First-principles data

When HfPbGe2O8 (space group Pmmm) (on the lattice of HfSnGe2O8) is calculated with HSE06, the theoretical energy gap is 2.57 eV.
When tetragonal TiCu4Al3 (space group P4/mmm, #123) is calculated with r2SCAN, the formation enthalpy is -0.27 eV/atom.
We ran PBEsol+SOC on tetragonal Nb5Fe (space group P4/mmm, #123) and found that its DOS within ~0.2 eV of E_F is 1.010 states/eV per atom, its largest atomic spin magnetic moment is 1.186 Bohr magnetons and its magnitude of the largest atomic orbital magnetic moment is 0.033 Bohr magnetons.
We ran Stillinger-Weber (force field) on trigonal ordered Cd0.625Hg0.375S (space group P3m1, #156) and found that its compression modulus is 64 GPa.
We ran r2SCAN on cubic CaZrH6 (space group Fm-3m, #225) and found that its volume per atom is 17.9 Å³/atom.
We ran r2SCAN on tetragonal La6Ti3O2 (space group I4/mmm, #139) and found that its ρ is 5.685 g/cm³, its nearest-neighbor distance averaged over all atoms is 2.541 Å, its lattice parameter a is 5.273 Å, its lattice constant c is 21.20 Å and its average distance from the Ti site to its first coordination shell is 3.170 Å.
We ran PBEsol on orthorhombic Ba2ScO3 (space group Immm, #71) ([001] axis strained uniaxially by +1.5%) and found that its softest optical mode frequency at q = 0 (negative if unstable) is 82.10 cm-1.
When tetragonal WPtHg (space group P4/nmm, #129) is calculated with r2SCAN, the volume per atom is 17.6 Å³/atom.
We ran r2SCAN on chalcostibite copper antimony disulfide (space group Pnma, #62) ((001) in-plane biaxial strain of -2.4%, no out-of-plane cell relaxation) and found that its ΔE vs. the undeformed cell is 10.52 meV per atom and its mean in-plane stress (negative in compression) is -3.559 GPa.
When HgPdAu6 (space group I4/mmm) is calculated with BLYP (remark: without LO-TO splitting), the ω_max(Γ) is 137 cm-1.
We ran SevenNet-l3i5 (machine-learned potential) on monoclinic barium metaniobate (space group C2/m, #12) ([001] axis strained uniaxially by -1.6%) (remark: without LO-TO splitting) and found that its ω_max(Γ) is 824 cm-1.
We ran PET-MAD-S 1.6 (machine-learned potential) on A15 Nb3Au (ε_biax = -0.5% in the (110) plane) and found that its volume per atom is 17.8 Å³/atom. As measured, unstrained Nb3Au (Pm-3n) has a volume of 17.56 Å³/atom (diffraction).
When tetragonal Fe3Co4Ge (space group P4/mmm, #123) (P = 2 GPa) is calculated with HSE06, the softest optical mode frequency at q = 0 (negative if unstable) is 170.9 cm-1.
We ran PBEsol on hexagonal Sc2Ge (space group P63/mmc, #194) and found that its C33 is 155.8 GPa, its C44 is 55.59 GPa, its Poisson's ratio (Hill) is 0.301, its longitudinal wave speed c_L in a polycrystal is 5.435 km/s, its aggregate shear-wave velocity V_S is 2.900 km/s and its Debye temperature from elastic constants is 361.6 K.
We ran HSE06 on orthorhombic Sc4BSe3 (space group Cmmm, #65) and found that its volume per atom is 19.0 Å³/atom.
When Ir2Ru (space group Immm) is calculated with PBEsol, the aggregate shear-wave velocity V_S is 3.608 km/s and the Debye temperature from elastic constants is 495.6 K.